Relaxed structures from a DFT study of AlSb (F-43m) with Zn on 3.12% of the Al sites (5.4×10²⁰ cm⁻³); periodic array of neutral dopants, at the undoped r2SCAN+rVV10 lattice

They can include metastable forms, forms that only their symmetry keeps from distorting, and reference structures, such as a clean host or a free molecule. Many lattices were held, and may come from another functional.

A doped cell (31 Al, 32 Sb and 1 Zn atoms), relaxed in r2SCAN on the undoped crystal's lattice:
64
Lattice="12.3163 0 0 0 12.3163 0 0 0 12.3163" pbc="T T T"
Al 3.063 3.067 0.02
Al 9.249 9.252 0.019
Zn 12.315 12.314 0.002
Sb 1.514 1.518 1.514
Sb 7.704 1.539 1.535
Sb 4.618 4.621 1.536
Sb 10.776 4.611 1.536
Sb 1.535 7.707 1.536
Sb 7.695 7.698 1.536
Sb 4.608 10.78 1.536
Sb 10.797 10.8 1.516
Al 3.063 0.023 3.063
Al 0.02 3.066 3.063
Al 6.158 3.076 3.073
Al 3.073 6.161 3.073
Al 9.239 6.158 3.073
Al 6.155 9.243 3.073
Al 12.293 9.253 3.063
Al 9.249 12.296 3.063
Sb 4.617 1.54 4.617
Sb 10.777 1.539 4.608
Sb 1.536 4.621 4.618
Sb 7.697 4.619 4.615
Sb 4.615 7.701 4.615
Sb 10.776 7.698 4.617
Sb 1.535 10.78 4.608
Sb 7.695 10.779 4.618
Al 6.156 0.002 6.157
Al 12.314 0.002 6.157
Al 3.073 3.076 6.158
Al 9.239 3.077 6.154
Al 6.156 6.16 6.156
Al 12.314 6.159 6.157
Al 3.073 9.243 6.155
Al 9.239 9.242 6.158
Sb 1.535 1.539 7.705
Sb 7.695 1.54 7.695
Sb 4.615 4.619 7.697
Sb 10.775 4.621 7.695
Sb 1.536 7.698 7.695
Sb 7.697 7.7 7.697
Sb 4.617 10.779 7.695
Sb 10.776 10.78 7.705
Al 9.25 0.024 9.25
Al 6.154 3.076 9.239
Al 12.292 3.066 9.25
Al 3.073 6.158 9.239
Al 9.239 6.161 9.239
Al 6.158 9.243 9.239
Al 0.02 9.253 9.249
Al 3.062 12.295 9.25
Sb 4.607 1.539 10.776
Sb 10.8 1.516 10.8
Sb 1.535 4.611 10.776
Sb 7.695 4.62 10.776
Sb 4.617 7.698 10.776
Sb 10.777 7.708 10.777
Sb 1.514 10.801 10.799
Sb 7.705 10.78 10.776
Al 6.156 0.002 12.314
Al 9.25 3.065 12.293
Al 6.156 6.159 12.314
Al 12.314 6.159 12.314
Al 3.063 9.253 12.293
